Simulation summary

Within r²SCAN, La4InGaN2 (No. 187) (cell parameters taken from Sc4InGaN2) is found to have a DOS within ~0.2 eV of E_F of 0.731 states/eV per atom. Within rigid-ion Morse (force field), cubic cobalt(II) oxide (No. 225) (+1.6% biaxial strain parallel to (110)) (remark: not the ground state) is found to have a V/N of 10 Å³/atom. Measurements on unstrained CoO (Fm-3m) find a volume of 9.65 Å³/atom (diffraction). Ba2Ni2Pd2Sb3 (I-4m2) (on the lattice of Ba2Pt2Pd2Sb3) was studied in PBEsol+DMFT (remark: doubtful: differences from other cells or methods may come from unequal k-meshes, smearings or other settings), where its largest screened d-shell local moment in the paramagnetic phase equals 0.687 μ_B, its max. d-shell μ_inst equals 1.015 μ_B and its quasiparticle mass enhancement equals 3.100. AlSiO3 (No. 162) was studied in LDA, where its theoretical E_g equals 5.1 eV. Within SevenNet-l3i5 (machine-learned potential), Ba2Nb5O9 (No. 123) (+2.25% biaxial strain parallel to (100)) is found to have a V/N of 14 Å³/atom. Experiment gives unstrained Ba2Nb5O9 (P4/mmm) a volume of 13.29 Å³/atom (diffraction). Within HISS, NiPd4In (No. 65) (remark: doubtful: it relaxed to a cell whose proportions differ from the given one's by over 8%) is found to have a theoretical E_g of 0.0 eV. calcium carbide (CaC2) (No. 139) (under biaxial strain of -3.6% in the (110) plane, other dimensions fixed) was studied in PBEsol, where its mean nearest-neighbour (NN) spacing equals 1.647 angstrom, its shortest bond length from Ca to its first coordination sphere equals 2.431 angstrom and its longest Ca bond length in the first coordination shell equals 2.776 angstrom. Li2HgGeS2Se2 (No. 42) (-1% biaxial strain parallel to (001)) was studied in evGW0@r²SCAN, where its theoretical E_g equals 2.7 eV. Pb3SSeTe (No. 44) was studied in r²SCAN (remark: doubtful), where its m_e* equals 0.16 m0. C4H20B4Cl2N2O6 (No. 2) was studied in evGW0@r²SCAN, where its theoretical lowest direct bandgap equals 7.523 eV. Cs2LiRhF6 (No. 225) was studied in SG4 (remark: doubtful), where its directionally averaged hole effective mass (harmonic mean) equals 8.489 m0. Within PET-MAD-S 1.6 (machine-learned potential), CaYAg2Sn2 (No. 164) is found to have a compression modulus of 53 GPa. Within r²SCAN, TaTi3C4 (No. 221) is found to have a DOS within ~0.2 eV of E_F of 0.193 states/eV per atom, a G_H of 206.3 GPa, a Young's modulus (Voigt–Reuss–Hill average) of 498.4 GPa, a stiffness matrix element C11 of 566.9 GPa, a stiffness matrix element C12 of 143.4 GPa and a stiffness matrix element C44 of 202.7 GPa. Within LDA, molybdenum diphosphide (MoP2) (No. 36) is found to have a DOS within ~0.2 eV of E_F of 0.163 states/eV per atom. Within HSE06, Fe3As (P63/mmc) is found to have a compression modulus of 130 GPa. Within PBEsol, ZrFe2In5 (I4/mmm) is found to have a mass per unit volume of 8.676 g/cm³, a mean nearest-neighbour (NN) spacing of 2.776 angstrom, an a of 4.261 angstrom, a lattice parameter c of 16.38 angstrom and a mean distance between the iron site and the 12 closest atoms of 2.838 angstrom.